crystal; space group; case; measured; theory; remark; result
monoclinic Pb11SnAg2Ni6; Pm, monoclinic; -; -; SOGGA11; doubtful: it includes the strain energy of another functional's geometry; heat of formation 0.0 eV atom⁻¹
tetragonal Pd2SrSi2; P4/nmm, tetragonal; -; -; MACE-MPA-0 (machine-learned potential); -; cell volume per atom 19 Å^3/atom
rhombohedral Zn4BeSe4Te; R3m, rhombohedral; -; -; rMS-RPBEl; -; calculated energy band gap 1.6 eV
monoclinic Ga2ZnCu2S5; Cm, monoclinic; +1.2% isotropic strain within the (010) plane; -; r2SCAN; -; average electron effective mass 0.17 mₑ
Ag2CdSnSe3Te; Amm2; -; -; r2SCAN; -; ΔE vs. Cm order 35.90 meV per atom
monoclinic BiSr2SbO4BrCl; Pm, monoclinic; pressure: 8 GPa; -; WC; -; mh* (harmonic average over directions) 1.113 mₑ
α-CTa2; P-3m1; at 5 GPa; -; r²SCAN+rVV10; -; "electronic DOS in a window of about ±0.2 eV centered on the Fermi energy 0.220 states/eV per atom; average electron speed at the Fermi level 5.042 10⁵ m/s"
orthorhombic InAu2Fe; Pmmm, orthorhombic; ε_[100] = +3%, uniaxial; -; HSE03; -; cell volume per atom 18 Å^3/atom
tetragonal Ag5Ni4; I4/mmm, tetragonal; same cell size and shape as Ni4Cu5; -; r2SCAN; -; "⟨dNN⟩ 2.357 Å; mean distance d_avg of the 12 nearest atoms from the Ag site 2.525 Å"
RuCo; Pmma; -; -; LAK; -; "electronic DOS in a window of about ±0.2 eV centered on the Fermi energy 1.118 states/eV per atom; average electron speed at the Fermi level 2.998 10⁵ m/s; spin polarization near EF -1.27 %; largest atomic spin magnetic moment 1.814 μ_B"
tetragonal Ag3Nb; P4/nmm, tetragonal; ε_[001] = -0.5%, uniaxial; -; r2SCAN; -; cell volume per atom 17 Å^3/atom
Sr2CrTaO6; P4/mbm; spins ferromagnetic; -; LAK; doubtful: it includes the strain energy of another functional's geometry; heat of formation -3.2 eV atom⁻¹
trigonal TaV5SiC3; P3m1, trigonal; -; -; r2SCAN; -; "electronic DOS in a window of about ±0.2 eV centered on the Fermi energy 0.609 states/eV per atom; spin polarization near EF -4.12 %; largest atomic spin magnetic moment 0.625 μ_B"
cubic Al2Y; Fd-3m, cubic; -; -; AM05; -; cell volume per atom 20 Å^3/atom
rock salt CdO; -; ε_[001] = -4.5%, uniaxial; unstrained CdO (Fm-3m): volume 12.95 Å³/atom (diffraction); optB88-vdW; -; cell volume per atom 13 Å^3/atom
C6H6O4; P21; -; -; rVV10; -; average electron effective mass 2.42 mₑ